Computed values

crystal, symmetry, theory, remark, result, experiment
FePd2, I4/mmm, DFT-r2SCAN, "metallic, and in good metals electrons carry most of the heat", electronic thermal conductivity at 300 K from the Wiedemann–Franz law (PBEsol) 320 W/(m K); B/G 2.84; speed of longitudinal sound waves 4.98 km s⁻¹; transverse sound velocity 2.44 km s⁻¹; mean sound speed 2.74 km s⁻¹; θ_Debye 337 K; amorphous limit of the lattice thermal conductivity 0.94 W/(m K), -
hexagonal Zr2Si (dizirconium silicide), "P-62m, hexagonal", DFT-r2SCAN, "metallic, and in good metals electrons carry most of the heat", Wiedemann–Franz electronic thermal conductivity at 300 K 17 W/(m K); B/G 1.73; speed of longitudinal sound waves 6.27 km s⁻¹; transverse sound velocity 3.58 km s⁻¹; mean sound speed 3.98 km s⁻¹; θ_Debye 438 K; amorphous limit of the lattice thermal conductivity 1.0 W/(m K), -
orthorhombic Ti3VC4 (titanium vanadium carbide), "Cmmm, orthorhombic", DFT-r2SCAN, "metallic, and in good metals electrons carry most of the heat", Wiedemann–Franz electronic thermal conductivity at 300 K 30 W/(m K); B/G 1.34; speed of longitudinal sound waves 10.4 km s⁻¹; transverse sound velocity 6.34 km s⁻¹; mean sound speed 7.01 km s⁻¹; θ_Debye 975 K; amorphous limit of the lattice thermal conductivity 2.8 W/(m K), -
cubic Ti7SiN8, "Fm-3m, cubic", DFT-r2SCAN, "metallic, and in good metals electrons carry most of the heat", Wiedemann–Franz electronic thermal conductivity at 300 K 21 W/(m K); B/G 1.64; speed of longitudinal sound waves 9.94 km s⁻¹; transverse sound velocity 5.76 km s⁻¹; mean sound speed 6.40 km s⁻¹; θ_Debye 906 K; amorphous limit of the lattice thermal conductivity 2.7 W/(m K), -
rhombohedral La2Al2Se (lanthanum aluminum selenide), "R-3m, rhombohedral", r2SCAN+rVV10, "metallic, and in good metals electrons carry most of the heat", "κ_e at 300 K (Wiedemann–Franz, r2SCAN) 12 W/(m K); B/G 1.46; speed of longitudinal sound waves 5.02 km s⁻¹; transverse sound velocity 3.00 km s⁻¹; mean sound speed 3.32 km s⁻¹; θ_Debye 331 K; amorphous limit of the lattice thermal conductivity 0.69 W/(m K)", -
cubic intermetallic AuInSn, "F-43m, cubic", DFT-r2SCAN, "metallic, and in good metals electrons carry most of the heat", Wiedemann–Franz electronic thermal conductivity at 300 K 60 W/(m K); B/G 4.16; speed of longitudinal sound waves 3.14 km s⁻¹; transverse sound velocity 1.34 km s⁻¹; mean sound speed 1.51 km s⁻¹; θ_Debye 155 K; amorphous limit of the lattice thermal conductivity 0.39 W/(m K), -
tetragonal intermetallic PrZn2Al2, "I4/mmm, tetragonal", DFT-r2SCAN, "metallic, and in good metals electrons carry most of the heat", Wiedemann–Franz electronic thermal conductivity at 300 K 57 W/(m K); B/G 1.50; speed of longitudinal sound waves 5.32 km s⁻¹; transverse sound velocity 3.16 km s⁻¹; mean sound speed 3.50 km s⁻¹; θ_Debye 389 K; amorphous limit of the lattice thermal conductivity 0.90 W/(m K), -
Sr2PdAgP2, P-6m2, DFT-r2SCAN, "metallic, and in good metals electrons carry most of the heat", electronic thermal conductivity at 300 K from the Wiedemann–Franz law (PBEsol) 43 W/(m K); B/G 1.90; speed of longitudinal sound waves 4.66 km s⁻¹; transverse sound velocity 2.59 km s⁻¹; mean sound speed 2.89 km s⁻¹; θ_Debye 304 K; amorphous limit of the lattice thermal conductivity 0.68 W/(m K), -
δ′-dititanium nitride, -, DFT-r2SCAN, "metallic, and in good metals electrons carry most of the heat", Wiedemann–Franz electronic thermal conductivity at 300 K 19 W/(m K); B/G 1.68; speed of longitudinal sound waves 8.46 km s⁻¹; transverse sound velocity 4.87 km s⁻¹; mean sound speed 5.41 km s⁻¹; θ_Debye 693 K; amorphous limit of the lattice thermal conductivity 1.9 W/(m K), -
La3Pd3Ge, Imm2, DFT-r2SCAN, "metallic, and in good metals electrons carry most of the heat", Wiedemann–Franz electronic thermal conductivity at 300 K 10 W/(m K); B/G 4.01; speed of longitudinal sound waves 3.53 km s⁻¹; transverse sound velocity 1.53 km s⁻¹; mean sound speed 1.73 km s⁻¹; θ_Debye 176 K; amorphous limit of the lattice thermal conductivity 0.43 W/(m K), -
PrAu3Al7, R-3c, DFT-r2SCAN, "metallic, and in good metals electrons carry most of the heat", Wiedemann–Franz electronic thermal conductivity at 300 K 44 W/(m K); B/G 1.54; speed of longitudinal sound waves 5.20 km s⁻¹; transverse sound velocity 3.06 km s⁻¹; mean sound speed 3.40 km s⁻¹; θ_Debye 384 K; amorphous limit of the lattice thermal conductivity 0.91 W/(m K), -
hexagonal Zr6Si2B, "P-62m, hexagonal", DFT-r2SCAN, "metallic, and in good metals electrons carry most of the heat", Wiedemann–Franz electronic thermal conductivity at 300 K 11 W/(m K); B/G 1.66; speed of longitudinal sound waves 6.26 km s⁻¹; transverse sound velocity 3.62 km s⁻¹; mean sound speed 4.02 km s⁻¹; θ_Debye 450 K; amorphous limit of the lattice thermal conductivity 1.1 W/(m K), -
perovskite-type ScRh3B, -, DFT-r2SCAN, "metallic, and in good metals electrons carry most of the heat", Wiedemann–Franz electronic thermal conductivity at 300 K 26 W/(m K); B/G 2.06; speed of longitudinal sound waves 6.32 km s⁻¹; transverse sound velocity 3.43 km s⁻¹; mean sound speed 3.83 km s⁻¹; θ_Debye 476 K; amorphous limit of the lattice thermal conductivity 1.3 W/(m K), -
Ta4ZnGaC2, P-6m2, DFT-r2SCAN, "metallic, and in good metals electrons carry most of the heat", Wiedemann–Franz electronic thermal conductivity at 300 K 26 W/(m K); B/G 1.75; speed of longitudinal sound waves 5.24 km s⁻¹; transverse sound velocity 2.98 km s⁻¹; mean sound speed 3.32 km s⁻¹; θ_Debye 407 K; amorphous limit of the lattice thermal conductivity 1.1 W/(m K), -
hexagonal ScSe (scandium monoselenide), "P6_3/mmc, hexagonal", DFT-r2SCAN, "metallic, and in good metals electrons carry most of the heat", Wiedemann–Franz electronic thermal conductivity at 300 K 21 W/(m K); B/G 1.85; speed of longitudinal sound waves 5.36 km s⁻¹; transverse sound velocity 3.00 km s⁻¹; mean sound speed 3.34 km s⁻¹; θ_Debye 363 K; amorphous limit of the lattice thermal conductivity 0.84 W/(m K), -
hexagonal intermetallic VWRh6, "P-6m2, hexagonal", DFT-r2SCAN, "metallic, and in good metals electrons carry most of the heat", Wiedemann–Franz electronic thermal conductivity at 300 K 46 W/(m K); B/G 2.01; speed of longitudinal sound waves 6.19 km s⁻¹; transverse sound velocity 3.38 km s⁻¹; mean sound speed 3.77 km s⁻¹; θ_Debye 469 K; amorphous limit of the lattice thermal conductivity 1.3 W/(m K), -
Ta2Pd, P4/nmm, DFT-r2SCAN, "metallic, and in good metals electrons carry most of the heat", Wiedemann–Franz electronic thermal conductivity at 300 K 32 W/(m K); B/G 2.93; speed of longitudinal sound waves 4.47 km s⁻¹; transverse sound velocity 2.16 km s⁻¹; mean sound speed 2.43 km s⁻¹; θ_Debye 282 K; amorphous limit of the lattice thermal conductivity 0.74 W/(m K), -
hexagonal intermetallic Rh3Sn, "P6_3/mmc, hexagonal", DFT-r2SCAN, "metallic, and in good metals electrons carry most of the heat", Wiedemann–Franz electronic thermal conductivity at 300 K 23 W/(m K); B/G 2.73; speed of longitudinal sound waves 5.32 km s⁻¹; transverse sound velocity 2.64 km s⁻¹; mean sound speed 2.96 km s⁻¹; θ_Debye 357 K; amorphous limit of the lattice thermal conductivity 0.96 W/(m K), -
orthorhombic intermetallic SrAg2, "Imma, orthorhombic", DFT-r2SCAN, "metallic, and in good metals electrons carry most of the heat", Wiedemann–Franz electronic thermal conductivity at 300 K 72 W/(m K); B/G 2.48; speed of longitudinal sound waves 3.30 km s⁻¹; transverse sound velocity 1.69 km s⁻¹; mean sound speed 1.89 km s⁻¹; θ_Debye 191 K; amorphous limit of the lattice thermal conductivity 0.43 W/(m K), -
orthorhombic intermetallic Ti4Ru3Al, "Pmmm, orthorhombic", DFT-r2SCAN, "metallic, and in good metals electrons carry most of the heat", Wiedemann–Franz electronic thermal conductivity at 300 K 24 W/(m K); B/G 2.18; speed of longitudinal sound waves 6.60 km s⁻¹; transverse sound velocity 3.52 km s⁻¹; mean sound speed 3.93 km s⁻¹; θ_Debye 477 K; amorphous limit of the lattice thermal conductivity 1.3 W/(m K), -
Sc4NbRu5, P4/mmm, DFT-r2SCAN, "metallic, and in good metals electrons carry most of the heat", Wiedemann–Franz electronic thermal conductivity at 300 K 110 W/(m K); B/G 2.26; speed of longitudinal sound waves 5.81 km s⁻¹; transverse sound velocity 3.06 km s⁻¹; mean sound speed 3.42 km s⁻¹; θ_Debye 403 K; amorphous limit of the lattice thermal conductivity 1.0 W/(m K), -
anti-CdI2-type silver subfluoride, -, DFT-r2SCAN, "metallic, and in good metals electrons carry most of the heat", Wiedemann–Franz electronic thermal conductivity at 300 K 48 W/(m K); B/G 4.39; speed of longitudinal sound waves 3.78 km s⁻¹; transverse sound velocity 1.58 km s⁻¹; mean sound speed 1.79 km s⁻¹; θ_Debye 217 K; amorphous limit of the lattice thermal conductivity 0.64 W/(m K), -
orthorhombic MgNiP (magnesium nickel phosphide), "Pnma, orthorhombic", DFT-r2SCAN, "metallic, and in good metals electrons carry most of the heat", Wiedemann–Franz electronic thermal conductivity at 300 K 23 W/(m K); B/G 2.13; speed of longitudinal sound waves 6.67 km s⁻¹; transverse sound velocity 3.58 km s⁻¹; mean sound speed 4.00 km s⁻¹; θ_Debye 501 K; amorphous limit of the lattice thermal conductivity 1.4 W/(m K), -
hexagonal Nb3AsTe3, "P6_3/m, hexagonal", DFT-r2SCAN, "metallic, and in good metals electrons carry most of the heat", Wiedemann–Franz electronic thermal conductivity at 300 K 5.3 W/(m K); B/G 1.51; speed of longitudinal sound waves 4.35 km s⁻¹; transverse sound velocity 2.58 km s⁻¹; mean sound speed 2.86 km s⁻¹; θ_Debye 293 K; amorphous limit of the lattice thermal conductivity 0.63 W/(m K), -
Ti4AlC3, P63/mmc, DFT-r2SCAN, "metallic, and in good metals electrons carry most of the heat", electronic thermal conductivity at 300 K from the Wiedemann–Franz law (PBEsol) 44 W/(m K); B/G 1.23; speed of longitudinal sound waves 9.34 km s⁻¹; transverse sound velocity 5.84 km s⁻¹; mean sound speed 6.43 km s⁻¹; θ_Debye 835 K; amorphous limit of the lattice thermal conductivity 2.2 W/(m K), -
hexagonal intermetallic Sc4InAl, "P-6m2, hexagonal", DFT-r2SCAN, "metallic, and in good metals electrons carry most of the heat", Wiedemann–Franz electronic thermal conductivity at 300 K 9.9 W/(m K); B/G 1.58; speed of longitudinal sound waves 5.76 km s⁻¹; transverse sound velocity 3.38 km s⁻¹; mean sound speed 3.74 km s⁻¹; θ_Debye 396 K; amorphous limit of the lattice thermal conductivity 0.88 W/(m K), -
Er3Cu4Si4, Immm, DFT-r2SCAN, "metallic, and in good metals electrons carry most of the heat", Wiedemann–Franz electronic thermal conductivity at 300 K 37 W/(m K); B/G 1.37; speed of longitudinal sound waves 5.40 km s⁻¹; transverse sound velocity 3.28 km s⁻¹; mean sound speed 3.63 km s⁻¹; θ_Debye 426 K; amorphous limit of the lattice thermal conductivity 1.0 W/(m K), -
tetragonal intermetallic HfAgZn, "P4/nmm, tetragonal", DFT-r2SCAN, "metallic, and in good metals electrons carry most of the heat", Wiedemann–Franz electronic thermal conductivity at 300 K 28 W/(m K); B/G 2.49; speed of longitudinal sound waves 3.96 km s⁻¹; transverse sound velocity 2.03 km s⁻¹; mean sound speed 2.27 km s⁻¹; θ_Debye 259 K; amorphous limit of the lattice thermal conductivity 0.66 W/(m K), -
tetragonal intermetallic Ti5Ru, "P4/mmm, tetragonal", DFT-r2SCAN, "metallic, and in good metals electrons carry most of the heat", Wiedemann–Franz electronic thermal conductivity at 300 K 13 W/(m K); B/G 2.16; speed of longitudinal sound waves 6.10 km s⁻¹; transverse sound velocity 3.26 km s⁻¹; mean sound speed 3.64 km s⁻¹; θ_Debye 427 K; amorphous limit of the lattice thermal conductivity 1.1 W/(m K), -
cubic intermetallic La3Al, "Pm-3m, cubic", DFT-r2SCAN, "metallic, and in good metals electrons carry most of the heat", Wiedemann–Franz electronic thermal conductivity at 300 K 4.5 W/(m K); B/G 2.07; speed of longitudinal sound waves 3.30 km s⁻¹; transverse sound velocity 1.79 km s⁻¹; mean sound speed 1.99 km s⁻¹; θ_Debye 189 K; amorphous limit of the lattice thermal conductivity 0.39 W/(m K), "Debye temperature = 160 K (single crystal, calorimetric, T^3 term of the low-temperature heat capacity in 5 T)"
orthorhombic intermetallic ZrRuAl, "Cmcm, orthorhombic", DFT-r2SCAN, "metallic, and in good metals electrons carry most of the heat", Wiedemann–Franz electronic thermal conductivity at 300 K 28 W/(m K); B/G 2.39; speed of longitudinal sound waves 5.99 km s⁻¹; transverse sound velocity 3.11 km s⁻¹; mean sound speed 3.48 km s⁻¹; θ_Debye 402 K; amorphous limit of the lattice thermal conductivity 1.0 W/(m K), -
orthorhombic intermetallic SmAuAl, "Pnma, orthorhombic", DFT-r2SCAN, "metallic, and in good metals electrons carry most of the heat", Wiedemann–Franz electronic thermal conductivity at 300 K 13 W/(m K); B/G 2.12; speed of longitudinal sound waves 4.01 km s⁻¹; transverse sound velocity 2.16 km s⁻¹; mean sound speed 2.41 km s⁻¹; θ_Debye 258 K; amorphous limit of the lattice thermal conductivity 0.60 W/(m K), -